Computed values

AcAs (Fm3̄m, cubic); r²SCAN with spin-orbit coupling; E_inv (r2SCAN, negative for inverted bands) 0.26 eV
titanium(III) oxide (C2/m, monoclinic); r²SCAN+rVV10; plasma energy (minimum over polarisation directions) 0.87 eV; solar absorptance of a flat surface 48 %; plasmonic quality factor −ε_1/ε_2 at 633 nm 0.22; reflectance at 633 nm 47 %; variation of reflectance R with polarisation at 633 nm 31 points; T_vis (daylight, 10 nm thick film) 53 %
NaSnS₂ (I4̄2m, tetragonal); r²SCAN, of the electrons alone, at long wavelengths; refractive index 2.739; birefringence 0.393
perovskite strontium cerate; DFT (r2SCAN) (remark: or more); electron effective mass m* 50.00 m₀
TlAsTe₂ (R3̄m, rhombohedral); HSE06+D3; calculated lowest direct bandgap 0.52 eV; crystallographic density D_x 7.78 g/cm^3; energy above the convex hull of competing phases 18 meV per atom
BaAg2Bi2 (P4/nmm); r²SCAN+rVV10; average volume per atom 28.9 Å³/atom
lanthanum sulfide bromide (P4/nmm, tetragonal); r²SCAN+D4; average volume per atom 29.2 Å³/atom
monoclinic copper germanium sulfide; DFT (r2SCAN); high-frequency dielectric constant 11.50; frequency of the lowest Γ-point optical mode 68 cm^-1; highest zone-centre vibrational frequency including the LO shift 408 cm^-1
double perovskite Rb₂NaInF₆; hybrid DFT (HSE06); calculated electronic band gap 7.70 eV
Y₃Ru₄Zn₂Sn₅ (Immm, orthorhombic); DFT (r2SCAN); calculated electronic band gap 0.00 eV
9R-barium germanate (R3̄m, rhombohedral); r²SCAN, of the electrons alone, at long wavelengths; refractive index 1.991; birefringence 0.034 [experiment: BaGeO3 (hexagonal): refractive index = 1.726 (at 589 nm, greatest principal value)]
Y2(CN2)3 (C2/m); r²SCAN+D4; average volume per atom 12.6 Å³/atom
Nb2MoAl (P42/mmc); linear response in PBEsol; electron-phonon coupling parameter λ_el-ph 1.52
MgNi₃C (Pm3̄m, cubic); DFT-PBEsol; magnetic moment 0.00 μB/atom
zinc oxide (Pm3̄n, cubic); DFT (r2SCAN); average volume per atom 14.5 Å³/atom [experiment: ZnO (P63mc): volume = 11.80 Å³/atom (diffraction)]
SmCuO₃ (R3̄c, rhombohedral); DFT (r2SCAN) (remark: 4f moments left out); magnetic moment 0.00 μB/atom